Computed values

- tetragonal barium manganese arsenide (space group I4/mmm): r2SCAN bulk modulus 50 GPa
- triclinic lithium orthoantimonate (space group P1̄): r2SCAN bulk modulus 64 GPa
- rhombohedral TlCoPt₃O₈ (space group R3̄m): r2SCAN+rVV10 bulk modulus 59 GPa
- cubic caesium hexafluorotantalate (space group F4̄3m): r2SCAN bulk modulus 6 GPa
- tetragonal NiBe₇B₂ (space group I4/mmm): r2SCAN bulk modulus 152 GPa
- D022 hafnium trialuminide (space group I4/mmm): r2SCAN bulk modulus 114 GPa
- tetragonal La₂Pd₂Pb (space group P4/mbm): r2SCAN bulk modulus 76 GPa
- monoclinic ErAl₃O₆ (space group C2/c): PBE bulk modulus 150 GPa
- orthorhombic gadolinium copper oxide (space group Cmce): r2SCAN bulk modulus 133 GPa
- GdPd3 (space group Pm-3m): r2SCAN bulk modulus 135 GPa
- rhombohedral Hf₂CuAl₃ (space group R3̄m): r2SCAN bulk modulus 134 GPa
- SrSiAs2 (space group I-42d): r2SCAN+rVV10 bulk modulus 53 GPa
- SrRhAl4Si2 (space group P4/mmm), no spin: r2SCAN bulk modulus 95 GPa
- AlB2-type scandium diboride: r2SCAN bulk modulus 196 GPa [measured: bulk modulus = 196 GPa (powder, high-pressure X-ray diffraction)]
- BaRh2Ge2 (space group I4/mmm): r2SCAN bulk modulus 71 GPa
- hexagonal Tc₂CoBe₃ (space group P6₃/mmc): r2SCAN bulk modulus 246 GPa
- tetragonal HfCu₄Ga₃ (space group P4/mmm): r2SCAN bulk modulus 130 GPa
- cubic EuNi₂ (space group Fd3̄m): r2SCAN bulk modulus 99 GPa
- trigonal KB₂O₃F (space group P3̄): r2SCAN bulk modulus 53 GPa
- hexagonal ScBeAl (space group P6̄2m), no spin: r2SCAN bulk modulus 87 GPa
- rhombohedral BiAlO₃ (space group R3c): r2SCAN+rVV10 bulk modulus 144 GPa
- TaRu3C (space group Pm-3m): r2SCAN bulk modulus 313 GPa
- trigonal Zn₂Ga (space group P3̄m1): r2SCAN bulk modulus 77 GPa
- orthorhombic potassium metaarsenite (space group Pbcm): r2SCAN+rVV10 bulk modulus 30 GPa